Crystal  Space group  System  measured  Method  Result
NdAlSi₂  P3̄m1  under biaxial strain of +0.8% in the (0001) plane  -  GAM  net magnetic moment μ 0.95 μB per atom
Rh₃Ni₃Ru₂Al₈  P4/mmm  -  -  PET-OMat-S (machine-learned potential)  bulk modulus K 181 GPa
C3H9ClSi  P21/m  at 1.5 GPa  C3H9ClSi (P21/m): a = 6.292, b = 7.735, c = 6.745 Å (single crystal, 157 K, single-crystal X-ray diffraction, on the paper's own axes)  HSE06+D3  cell length a 5.967 Å; b-axis length 7.297 Å; unit-cell parameter c 6.297 Å; mass density 1.317 g cm⁻³; average nearest-neighbor distance 1.215 Å; shortest Cl–X distance (X in the first shell) 2.097 Å
SrMg2Ag  Cmcm  -  -  PET-OMat-S (machine-learned potential)  V/N 27.5 A^3/atom
W5CoRu5Pt  Imm2  -  -  OFR2  density of states within about 0.4 eV of the Fermi energy 0.855 states/eV per atom
Sc₃As₂Te  P3̄m1  -  -  LDA  density of states within about 0.2 eV of the Fermi energy 0.295 states/eV per atom
Gd₂B₃C₂  Cmmm  ε_[001] = -0.75%, uniaxial  -  HSEsol  density of states within about 0.2 eV of the Fermi energy 0.221 states/eV per atom; spin polarization P close to the Fermi level 11.26 %; largest atomic spin magnetic moment 7.050 μ_B
In₃Al₂As₂Sb₃  Cm  -  -  LDA  calculated bandgap energy 0.00 eV
Li2MnTeO6  R3  spins parallel  -  GAM  net magnetic moment μ 0.30 μB per atom
WCo₄Ga₃  P4/mmm  -  -  PBEsol  V/N 11.7 A^3/atom
H3PO4  Cm  at 4 GPa  -  r²SCAN+D4  harmonic average of the effective mass of holes over crystal directions 2.463 mₑ
Zr₂SOH₂Br₂  Pm  -  -  optB88-vdW  harmonic average of the effective mass of holes over crystal directions 1.014 mₑ